Formula; Symmetry; Case; Theory; Remark; Result; experiment
ordered In0.5Ga0.5S0.5Se0.5; P3m1; neutral vacancy on the In sublattice (V_In) (next to 1 Ga and 3 S), 32-atom cell; PBE0; -; calculated HOMO-LUMO gap 0.000 eV; -
AlInO3; R3c; -; DFT (LDA); -; formation energy per atom -2.6 eV per atom; -
Mg5O6Zn; P-6m2; neutral vacancy on the O sublattice (V_O) (site 2 of 4), 36-atom cell, from the pure elements; DFT (PBE); -; formation energy E_f 6.3 eV; -
Pt3NiAl4; R3; neutral Al vacancy (next to 6 Al, 2 Ni and 5 Pt), under -0.5% of biaxial strain in the (0001) plane ({111} on the underlying cubic axes), 32-atom cell; DFT (PBEsol); doubtful; electronic density of states near the Fermi level (within about 0.4 eV) 0.371 states/eV per atom; -
ordered CdS0.25Se0.25Te0.5; Pm; Sb dopant on a S site (Sb_S), 1 in 4; hybrid DFT (HSE06); -; "calculated largest gap near EF 0.904 eV; calculated HOMO-LUMO gap 0.054 eV; maximum local spin moment 0.118 μB"; -
C; Fmmm; sheet, 5 layers; DFT (LDA); -; E_vac − EF 4.5 eV; C (P63/mmc): work function = 4.8 eV (film, 7 layers, Kelvin probe force microscopy in ultra-high vacuum)
SnPt2Se6; C2/m; Cl substituting for Se (next to 3 Pt), 1 in 18; vdW-DF-cx; doubtful; electronic density of states near the Fermi level (within about 0.4 eV) 0.187 states/eV per atom; -
CrPS4; C2/m; ultrathin sheet, 1 layer; hybrid DFT (HSE06); -; maximum local spin moment 3.051 μB; -
SbTeTh; P4/nmm; neutral vacancy on the Th sublattice (V_Th), 24-atom cell; DFT (PBEsol); -; electronic density of states near the Fermi level (within about 0.4 eV) 0.295 states/eV per atom; -
ordered Ga0.5Al0.5N; P3m1; neutral N antisite on the Al site (N_Al), 36-atom cell; DFT (PBEsol); -; "mean radial displacement of the defect's first coordination shell (positive outward) 0.082 Å; maximum displacement of a host atom from its unrelaxed position 0.203 Å"; -
Ge3Sn3N8; Pm; -; DFT (PBEsol); doubtful; harmonic average of the effective mass of holes over crystal directions 1.595 m0; -
ordered NiGe0.5Si0.5(001); P2_1/m; 5.8 Å film; DFT (PBE); doubtful; electronic density of states near the Fermi level (within about 0.2 eV) 0.554 states/eV per atom; -
AuNiO2; P6_3/mmc; neutral Li at an interstitial site (Li_i), 32-atom cell, from the pure elements; DFT (PBEsol); -; formation energy E_f -0.6 eV; -
B2 CuZn(110); -; 10.5 Å film; DFT (PBE); -; surface energy γ 1.1 J/m²; -
ordered Ga0.5Al0.5Sb0.75As0.25(11-20); R3m; 8.7 Å film; DFT (PBE); -; surface energy γ 0.5 J/m²; -
Co2Fe(11-20); P-6m2; 7.3 Å film; EAM (force field); -; surface energy γ 2.1 J/m²; -